First-principles data

Ca3Ni4Si8 in I4/mmm was studied in DFT (PBE), where its heat of formation equals -0.46 eV/atom. In the lab, CoBr2 (P-3m1) shows an ordered moment of 2.8 μB (hexagonal, for Co, neutron diffraction). CdI2-type CoBr2 was studied in r²SCAN+rVV10, where its site magnetic moment (max.) equals 2.58 μ_B, its magnetization equals 0.00 T and its E(lowest non-FM order) − E(FM) equals -5 meV per magnetic atom. In experiments on LiHgPO4 (P-421m), the volume is 12.14 Å³/atom (293 K, diffraction). LiHgPO4 in P-421m was studied in r²SCAN+rVV10, where its atomic volume equals 12.1 Å³ per atom. CoOsIr2 in P-3m1 was studied in DFT (PBEsol), where its magnetic moment equals 0.00 Bohr magnetons per atom. In experiments on CrVO4 (Cmcm), the volume is 11.38 Å³/atom (diffraction). CrVO4 in C2 was studied in r²SCAN+U, where its atomic volume equals 11.1 Å³ per atom. CaNi4Ge3 in P4/mmm was studied in DFT (r2SCAN), where its shear modulus of elasticity equals 41 GPa and its modulus of elasticity in tension equals 110 GPa. Within r²SCAN+rVV10, EuLuCuSe3 in Cmcm (remark: the magnetic order is undecided) is found to have a magnetic moment of 1.17 Bohr magnetons per atom. Li2Ni3O6 in P-1 was studied in r²SCAN+U, where its density ρ equals 4.74 g/cm3 and its decomposition energy (negative if stable) equals 31 meV atom⁻¹. Within r²SCAN+D4, Li3SbSI4 in P21 is found to have a density ρ of 3.62 g/cm3 and a decomposition energy (negative if stable) of 60 meV atom⁻¹. KFeH3 in P63/mmc was studied in DFT (PBE), where its site magnetic moment (max.) equals 1.57 μ_B, its magnetization equals 0.32 T, its magnitude of the spin polarisation of the Fermi-level density of states equals 54 % and its E(lowest non-FM order) − E(FM) equals 2 meV per magnetic atom. Ba5AuBi2 in I4/mcm was studied in DFT (PBE), where its magnetic moment equals 0.00 Bohr magnetons per atom. LiBe(CO3)F in R3 was studied in DFT (r2SCAN), where its theoretical smallest direct band-gap energy Eg,dir equals 7.24 eV. Within DFT (r2SCAN), CePtSn in Pnma is found to have a magnetic moment of 0.00 Bohr magnetons per atom. Within DFT (PBE), Cs2KAs in P63/mmc is found to have a magnetic moment of 0.00 Bohr magnetons per atom. VWO4 in P-1 was studied in r²SCAN+U, where its density ρ equals 7.61 g/cm3 and its decomposition energy (negative if stable) equals 35 meV atom⁻¹. Within DFT (r2SCAN), Sc5Pt2In4 in Pbam is found to have an atomic volume of 20.8 Å³ per atom. Within DFT (r2SCAN), La2MgMnNi8 in P-4m2 is found to have an atomic volume of 14.6 Å³ per atom. Within r²SCAN+U, KMnVO4 in P321 is found to have a site magnetic moment (max.) of 3.97 μ_B, a magnetization of 0.00 T and an E(lowest non-FM order) − E(FM) of -6 meV per magnetic atom. Within r²SCAN+U, ordered Cs0.5Rb0.5CrF3 in I422 is found to have a theoretical electronic band gap of 2.32 eV. Within HSEsol, AlBS3 in Cc is found to have a theoretical electronic band gap of 3.25 eV. Within r²SCAN+rVV10, Na2GeCl6 in Fm-3m is found to have a heat of formation of -1.46 eV/atom. Within r²SCANh, Cr3VO6 in R3 is found to have a r²SCANh bandgap Eg of 2.06 eV and a difference between the direct and fundamental band gaps (r2SCANh) of 0.01 eV. As measured, MoS2 (P63/mmc) has a formation enthalpy of -276.1 kJ/mol (single crystal, 298 K). Within r²SCAN+rVV10, 2H-MoS2 is found to have a heat of formation of -0.99 eV/atom. Sc3RhPt2Al3 in P-62m was studied in DFT (r2SCAN), where its density ρ equals 7.55 g/cm3, its decomposition energy (negative if stable) equals 42 meV atom⁻¹, its cohesive energy per atom equals 5.52 eV/atom and its Fermi-level density of states equals 0.83 per eV per atom.